First-principles data

## Ba2ErPO6 [Fm-3m]
BLYP+U results
largest atomic spin magnetic moment: 2.941 μ_B

## Ba2FeLi [R3m]
DFT (PBEsol) results
largest atomic spin magnetic moment: 2.582 μ_B

## K2FeGeTe4 [I-42m]
PBE0-1/3 results
largest atomic spin magnetic moment: 3.643 μ_B

## SrCoF6 [R-3m]
LDA+U results
largest atomic spin magnetic moment: 3.466 μ_B

## TiCu7 [Fm-3m], on the lattice of TiIr7
WC results
remark: doubtful
largest atomic spin magnetic moment: 0.587 μ_B

## AgCu2GaO4 [I-42m]
HISS results
largest atomic spin magnetic moment: 0.791 μ_B

## Ag2FeVS4 [Amm2], on the lattice of Ag2FeSnS4
r2SCAN meta-GGA results
largest atomic spin magnetic moment: 3.662 μ_B

## Mn4STe3 [R3m]
r2SCAN meta-GGA results
remark: not the ground state
largest atomic spin magnetic moment: 4.615 μ_B

## nickel stannate [R3c]
PBEsol+SOC results
remark: not the ground state
largest atomic spin magnetic moment: 1.547 μ_B
max. abs. orbital moment on a single atom: 0.134 μ_B

## CsRb3Co2O4 [Amm2]
DFT (PBEsol) results
largest atomic spin magnetic moment: 2.129 μ_B

## Cd3Mn2SeTe4 [I-4m2], same cell size and shape as Cd3Zn2SeTe4
HSE06 hybrid DFT results
largest atomic spin magnetic moment: 4.514 μ_B

## NaCrTiS4 [Cm], at a pressure of 2.5 GPa
r2SCAN meta-GGA results
largest atomic spin magnetic moment: 2.784 μ_B

## CdI2-type manganese dioxide
LDA (VWN) results
largest atomic spin magnetic moment: 2.650 μ_B
measured: MnO2 (P42/mnm): ordered moment = 2.34 μB (for Mn)

## CaMo2O4 [I41/amd], +3.6% uniaxial strain along [100]
DFT (PBEsol) results
largest atomic spin magnetic moment: 1.148 μ_B
E_strained − E_unstrained: 14.45 meV per atom
tension-positive uniaxial stress: 11.17 GPa

## MgVI4 [R-3m], [11-20] axis strained uniaxially by +3.6%
r²SCAN+SOC results
largest atomic spin magnetic moment: 2.695 μ_B
max. abs. orbital moment on a single atom: 0.013 μ_B

## Cu2CoGeSe4 [I-42m]
HSE06 hybrid DFT results
largest atomic spin magnetic moment: 2.413 μ_B